crystal & space group & theory & remark & result & measured \\
\hline
rhombohedral Co1 Ge2 O6 Sr1 & R-3, #148 & r2SCAN+U & the magnetic order is undecided & largest local moment 2.61 Bohr magnetons; volume magnetization μ0M 0.26 T; energy of the lowest non-ferromagnetic order relative to the ferromagnetic state 0.0 meV per magnetic atom & - \\
perovskite KCuF3 & I4/mcm & r²SCAN & - & largest local moment 0.73 Bohr magnetons; volume magnetization μ0M 0.00 T; energy of the lowest non-ferromagnetic order relative to the ferromagnetic state -52 meV per magnetic atom & ordered moment = 0.49 μB (for Cu) \\
tetragonal Mn1 O6 P2 & I-42m, #121 & GGA-PBE & - & largest local moment 3.99 Bohr magnetons; volume magnetization μ0M 0.00 T; energy of the lowest non-ferromagnetic order relative to the ferromagnetic state -4 meV per magnetic atom & - \\
orthorhombic Cl4 F3 Gd2 K1 & Cmmm, #65 & r²SCAN & - & largest local moment 6.84 Bohr magnetons; volume magnetization μ0M 0.68 T; energy of the lowest non-ferromagnetic order relative to the ferromagnetic state 0.0 meV per magnetic atom & - \\
MnNbI5 & Ama2 & r2SCAN+U & - & largest local moment 4.49 Bohr magnetons; volume magnetization μ0M 0.00 T; energy of the lowest non-ferromagnetic order relative to the ferromagnetic state -47 meV per magnetic atom & - \\
orthorhombic Ba1 Gd1 Li1 Te3 & Cmcm, #63 & GGA-PBE & - & largest local moment 6.91 Bohr magnetons; volume magnetization μ0M 0.00 T; energy of the lowest non-ferromagnetic order relative to the ferromagnetic state -3 meV per magnetic atom & - \\
trigonal Ni1 O8 Re2 & P-3, #147 & GGA-PBE & - & largest local moment 1.60 Bohr magnetons; volume magnetization μ0M 0.12 T; energy of the lowest non-ferromagnetic order relative to the ferromagnetic state 0.0 meV per magnetic atom & - \\
tetragonal Br4 Cu1 Mn1 & P-42c, #112 & r2SCAN+rVV10 & the magnetic order is undecided & largest local moment 4.21 Bohr magnetons; volume magnetization μ0M 0.27 T; energy of the lowest non-ferromagnetic order relative to the ferromagnetic state 2 meV per magnetic atom & - \\
orthorhombic Ag1 Cl3 Fe1 & Cmcm, #63 & r²SCAN & - & largest local moment 3.52 Bohr magnetons; volume magnetization μ0M 0.00 T; energy of the lowest non-ferromagnetic order relative to the ferromagnetic state -29 meV per magnetic atom & - \\
cubic Cu3 Ni1 S4 & P-43m, #215 & r²SCAN & the magnetic order is undecided & largest local moment 0.80 Bohr magnetons; volume magnetization μ0M 0.00 T; magnitude of the spin polarization at the Fermi level 0.0 %; energy of the lowest non-ferromagnetic order relative to the ferromagnetic state -0.7 meV per magnetic atom & - \\
hexagonal Ir1 Mn3 Sc2 & P63/mmc, #194 & r²SCAN & the magnetic order is undecided & largest local moment 3.37 Bohr magnetons; volume magnetization μ0M 0.00 T; magnitude of the spin polarization at the Fermi level 0.0 %; energy of the lowest non-ferromagnetic order relative to the ferromagnetic state -195 meV per magnetic atom & - \\
monoclinic Ba1 Fe2 O4 & C2, #5 & GGA-PBE & - & largest local moment 3.17 Bohr magnetons; volume magnetization μ0M 0.00 T; energy of the lowest non-ferromagnetic order relative to the ferromagnetic state -659 meV per magnetic atom & Ba1 Fe2 O4 (Cmc21): ordered moment = 4.58 μB (for Fe) \\